First-principles data

When CsScS2 (P6_3/mmc) is calculated with PET-OMAD-S (machine-learned potential), the bulk modulus is 50 GPa.

When RuCu6Ni2 (Immm) is calculated with r2SCAN, the bulk modulus is 183 GPa.

We ran MACE-MPA-0 (machine-learned potential) on Ti8Ir2Ga (C2/m) and found that its bulk modulus is 139 GPa.

We ran PET-MAD-S 1.6 (machine-learned potential) on MgBe3Po4 (P-43m) and found that its bulk modulus is 42 GPa.

We ran PET-OMAD-S (machine-learned potential) on LaScZn2 (P4/mmm) and found that its bulk modulus is 61 GPa.

When Hf2NbVN4 (Cm) is calculated with PBEsol, the bulk modulus is 271 GPa.

We ran HSE06+D3 on SbTeBr (P3m1) and found that its bulk modulus is 19 GPa.

When Pt9LiAg2 (P-3m1) is calculated with MACE-MPA-0 (machine-learned potential), the bulk modulus is 182 GPa.

When Y4SiPTeSe (P2/m) is calculated with PBEsol, the bulk modulus is 76 GPa.

When BaSrPd2P2 (P-3m1) is calculated with MACE-MPA-0 (machine-learned potential), the bulk modulus is 71 GPa.

When mercury sulfide (HgS) (Pnma) is calculated with r²SCAN+D3(BJ), the bulk modulus is 25 GPa. In the lab, HgS (P3221) shows a bulk modulus of 19.4 GPa (powder, high-pressure X-ray diffraction to 20 GPa).

We ran PBEsol on Zr5NO2 (C2/c) and found that its bulk modulus is 187 GPa.